{"formula": "BaCu2O2", "sg": "I41/amd", "xc": "a learned potential, at 300 K with vibrations, on a structure that the potential relaxed and DFT didn't", "mean atomic volume at T = 300 K from a machine-learned force field with lattice vibrations [Å³ per atom]": 16.49, "expt.": "volume 16.48 Å³/atom (diffraction)"}
{"formula": "CuO2Rb", "sg": "Cmcm, No. 63", "xc": "a learned potential, at 300 K with vibrations, on a structure that the potential relaxed and DFT didn't", "mean atomic volume at T = 300 K from a machine-learned force field with lattice vibrations [Å³ per atom]": 19.37, "expt.": "volume 19.50 Å³/atom (diffraction)"}
{"formula": "tetragonal thallium indium diselenide", "xc": "a learned potential, at 300 K with vibrations, on a structure that the potential relaxed and DFT didn't", "mean atomic volume at T = 300 K from a machine-learned force field with lattice vibrations [Å³ per atom]": 27.64, "expt.": "volume 27.90 Å³/atom (diffraction)"}
{"formula": "zincochromite (zinc chromite)", "xc": "a learned potential, at 300 K with vibrations, on a structure that the potential relaxed and DFT didn't", "mean atomic volume at T = 300 K from a machine-learned force field with lattice vibrations [Å³ per atom]": 10.33, "expt.": "volume 10.32 Å³/atom (298 K, diffraction)"}